DFT results

crystal	symmetry	theory	result	experiment
chalcopyrite MgP2Si	I-42d, tetragonal	DFT (LDA)	average volume per atom 20.3 Å³ per atom	volume = 20.65 Å³/atom (diffraction)
AsMgPPb	I212121, orthorhombic	DFT-PBEsol	lowest zone-center optical phonon frequency (negative if imaginary) 48.96 cm⁻¹	-
HfSe2	Pbca	DFT-r2SCAN	lowest zone-center optical phonon frequency (negative if imaginary) 46.39 cm⁻¹	-
ClLaTe	P4/nmm, tetragonal	MS1	calculated lowest direct band-gap energy E_dir 0.999 eV	-